Simulation summary

[DFT-r2SCAN] monoclinic Pt5Ge (C2/m), (110) facet, 13.4 Å film: surface energy = 1.52 J/m²
[DFT-PBEsol] trigonal Zn15Rh (P312), neutral boron at an interstitial site (B_i), 48-atom cell, Rh-rich (remark: doubtful): formation energy = 2.12 eV
[DFT-HSE06] orthorhombic WIrO5 (Amm2): density of states within about 0.4 eV of the Fermi level = 0.189 states/eV per atom
[DFT-HSE06] tetragonal In3PAs2 (I-4m2), (100) facet, 8.5 Å film: ionization energy = 5.38 eV
[BLYP] trigonal Bi2AuZr6 (P31m), neutral gold-on-zirconium antisite defect (Au_Zr) (11-fold site), 27-atom cell, from the pure elements (remark: doubtful: it includes the strain energy of another functional's geometry): formation energy = 0.87 eV
[optB88-vdW] hexagonal GaHf6P2 (P-62m): density of states within about 0.2 eV of the Fermi level = 0.269 states/eV per atom
[DFT-HSE06] ScPdAg (Cmcm), (001) surface, 10.7 Å film: computed band gap = 0.00 eV
[r2SCAN+D3(BJ)] orthorhombic C3N (Cmmm), sulfur atom occupying a nitrogen lattice site (S_N), 6.25% S: computed gap between filled and empty levels = 0.000 eV
[DFT-r2SCAN] tetragonal RhV5Si2 (P-4m2), neutral vanadium vacancy defect (Va_V) (site 1 of 2), 32-atom cell: density of states within about 0.4 eV of the Fermi level = 0.737 states/eV per atom
[DFT-r2SCAN] hexagonal Y3Ca (P63/mmc), hafnium atom occupying a calcium lattice site (Hf_Ca), 1 in 6: substitution energy = -0.16 eV
[DFT-PBEsol] W4Pt5Cu (P4/mmm): elastic constant C33 = 435.7 GPa, elastic constant C44 = 172.9 GPa, Poisson's ratio (Hill average) = 0.286, longitudinal speed of sound in a polycrystal = 4.958 km/s, transverse speed of sound in a polycrystal = 2.714 km/s, elastic Debye temperature = 367.5 K
[DFT-PBEsol] TbAl2Ge2 (P-3m1), (11-20) surface, 8.4 Å film: magnetic moment = 1.16 μB per atom
[MACE-MPA-0 (machine-learned potential)] TaAu (P4/mmm): volume = 17.4 Å³ per atom
[BEEF-vdW] η-Fe5Si3, lithium atom occupying an iron lattice site (Li_Fe) (8-fold site), 3.33% Li: density of states within about 0.4 eV of the Fermi level = 0.847 states/eV per atom, spin polarisation near the Fermi level = -35.73 %, net spin moment of the cell = 41.7 μB, largest spin moment on one atom = 1.796 μB
[optPBE-vdW] rhombohedral BiCa2S (R-3m), (11-20) facet, 6.0 Å film: work function = 2.74 eV
[DFT-r2SCAN] L21 AlCo2Nb: density of states within about 0.4 eV of the Fermi level = 0.249 states/eV per atom, spin polarisation near the Fermi level = 90.40 %, largest spin moment on one atom = 1.181 μB; vs experiment: ordered moment 0.67 μB (for Co)
[PBEsol+DMFT] monoclinic H4CoO2Br2 (C2/m), iodine atom occupying a bromine lattice site (I_Br), 1 in 6: largest lasting moment of a d shell in the paramagnet = 2.858 μB, largest instantaneous moment of a d shell = 2.884 μB
[DFT-r2SCAN] Ta3Al2C (P4132): formation energy = -0.54 eV per atom
[optB86b-vdW] Ti6Al2P (P-62m), neutral Ti vacancy (14-fold site), 54-atom cell, from the pure elements (remark: doubtful: it includes the strain energy of another functional's geometry): formation energy = 2.78 eV
[GAM] monoclinic ordered In0.4Al0.6As0.4Sb0.6 (Cm), selenium atom occupying an arsenic lattice site (Se_As) (next to 1 Al and 3 In), 1 in 6 (remark: doubtful: it includes the strain energy of another functional's geometry): substitution energy = -0.04 eV
[DFT-PBEsol] tetragonal ordered Hf0.5Zr1.5TiNi (I4mm): volume = 17.5 Å³ per atom
[DFT-HSE06] trigonal VAgK2Cl6 (P-3m1), (10-10) facet, 5.9 Å film: electron affinity = 3.65 eV
[HSE12] TaS2H (R3m), sheet, 1 layer: computed smallest direct gap = 3.968 eV
[OFR2] cubic Ni4RuTa (F-43m), cobalt atom occupying a ruthenium lattice site (Co_Ru), 1 in 4: density of states within about 0.4 eV of the Fermi level = 1.122 states/eV per atom, spin polarisation near the Fermi level = -12.23 %, net spin moment of the cell = 5.795 μB, largest spin moment on one atom = 1.650 μB
[DFT-PBEsol] tetragonal AlTi5Sb2 (I4/mcm): elastic constant C33 = 219.7 GPa, elastic constant C44 = 53.13 GPa, Poisson's ratio (Hill average) = 0.270, longitudinal speed of sound in a polycrystal = 5.998 km/s, transverse speed of sound in a polycrystal = 3.367 km/s, elastic Debye temperature = 430.9 K
[DFT (LDA)] Hf4Se5Te3 (Pm), neutral Hf vacancy (next to 3 Se and 3 Te), 24-atom cell, from the pure elements (remark: doubtful: it includes the strain energy of another functional's geometry): formation energy = 5.59 eV
[r2SCAN+D3(BJ)] monoclinic ordered Hg0.25Zn0.75S0.75Te0.25 (Cm), neutral mercury vacancy defect (v_Hg), 32-atom cell, from the pure elements (remark: doubtful): formation energy = 0.39 eV
[SevenNet-0 (machine-learned potential)] monoclinic Zr2Hf2Y3LaO14 (C2/m): volume = 13.7 Å³ per atom
[DFT-r2SCAN] orthorhombic CoLa2O4: magnetic moment = 0.39 μB per atom
[DFT (LDA)] trigonal Al5Ag (P-3m1), nickel atom occupying an aluminum lattice site (Ni_Al) (site 1 of 3), 1 in 20: substitution energy = -0.87 eV
[DFT (LDA)] trigonal Sn2AuZr6 (P31m), neutral interstitial tin (Sn_i), 27-atom cell: density of states within about 0.4 eV of the Fermi level = 0.827 states/eV per atom
[DFT-HSE06] GeSb2Te4 (R3m), Cd substituting for Sb (site 1 of 2), 1 in 8: computed widest gap near the Fermi level = 0.410 eV, computed gap between filled and empty levels = 0.000 eV